Calculated properties

rhombohedral HfScYMgO₆ in No. 146, -3.6% biaxial strain in the (0001) plane / DFT-r2SCAN / total (electronic + ionic) dielectric constant 14.4
tetragonal ordered Na₀.₅Li₀.₅InTe₂ in No. 82 / DFT-r2SCAN / total (electronic + ionic) dielectric constant 8.7
orthorhombic TiCu₂Fr₂Te₄ in No. 21 / r²SCAN+D3(BJ) / total (electronic + ionic) dielectric constant 9.1
tetragonal Ag₂BeGeS₄ in No. 82, +3.38% shear strain between [110] and [001] / DFT-r2SCAN / total (electronic + ionic) dielectric constant 9.1
orthorhombic GeN in No. 58 / DFT (LDA) (remark: doubtful) / total (electronic + ionic) dielectric constant 11.0
tetragonal SnHgK₂Se₄ in No. 121, at 1 GPa / DFT-r2SCAN / total (electronic + ionic) dielectric constant 10.5
tetragonal ordered Al₂Sn₀.₅Si₀.₅Te in No. 82, on the lattice of Al4SnSiSe2 / DFT-r2SCAN (remark: doubtful) / total (electronic + ionic) dielectric constant 11.9
BaWO4 in I41/amd / DFT-r2SCAN / total (electronic + ionic) dielectric constant 6.7; vs experiment: BaWO4 (I41/a): static permittivity = 8.2 (ceramic, microwave frequency, sintered)
orthorhombic-II hafnium(IV) oxide / DFT-PBEsol / total (electronic + ionic) dielectric constant 25.8; vs experiment: HfO2 (phase not stated): static permittivity = 21 (approximate value)
orthorhombic Sn₂OFBr in No. 67 / r²SCAN+D3(BJ)-ATM (remark: doubtful: the cell's symmetry or starting geometry may have kept it from a lower structure) / total (electronic + ionic) dielectric constant 106.5
tetragonal KHI₂ in No. 140, +3% biaxial strain in the (001) plane / DFT-PBEsol / total (electronic + ionic) dielectric constant 10.0
Sr2AlTaO6 in I4/m / DFT-PBEsol / total (electronic + ionic) dielectric constant 25.5; vs experiment: Sr(Al0.5Ta0.5)O3 (alloy, cubic perovskite, Fm-3m): static permittivity = 12 (approximate)
rhombohedral AlGaB₃N₅ in No. 160, +0.75% biaxial strain in the (0001) plane / DFT-PBEsol / total (electronic + ionic) dielectric constant 10.0
trigonal BiMgRaH in No. 156 / DFT-PBEsol / total (electronic + ionic) dielectric constant 16.5
layered hexagonal MoMgN₂, +3% biaxial strain in the (10-10) plane / DFT-PBEsol / total (electronic + ionic) dielectric constant 16.9
orthorhombic germanium(IV) oxide (GeO₂) in No. 61 / DFT-r2SCAN / total (electronic + ionic) dielectric constant 12.0; vs experiment: GeO2 (P42/mnm): static permittivity = 14.5 (single crystal, in the basal plane, infrared reflectance)
CsK2InCl6 in R3 / DFT-PBEsol / total (electronic + ionic) dielectric constant 6.0
Cd2InPN4 in Pmn21, on the lattice of Mg2InPN4 / r²SCAN+D4 (remark: doubtful) / total (electronic + ionic) dielectric constant 9.3
tetragonal CaRbCsH₄ in No. 107, +1.5% shear strain between [100] and [001] / DFT-PBEsol / total (electronic + ionic) dielectric constant 9.5
NaIO3 in R3c / DFT-PBEsol / total (electronic + ionic) dielectric constant 8.7
scheelite-type strontium tungsten oxide, -1.6% uniaxial strain along [110] / DFT-PBEsol / total (electronic + ionic) dielectric constant 9.5; vs experiment: unstrained SrWO4 (I41/a): static permittivity = 8.6 (powder, microwave permittivity measurement)
monoclinic Al₄GaInN₆ in No. 8 / DFT-PBEsol / total (electronic + ionic) dielectric constant 9.7
monoclinic Ba₂CN₂Br₂ in No. 12, -1.5% biaxial strain in the (001) plane, other dimensions held / DFT-PBEsol / total (electronic + ionic) dielectric constant 7.8
tetragonal ordered In₀.₂Al₀.₈Sb in No. 119, -2.4% biaxial strain in the (001) plane / DFT-r2SCAN / total (electronic + ionic) dielectric constant 12.2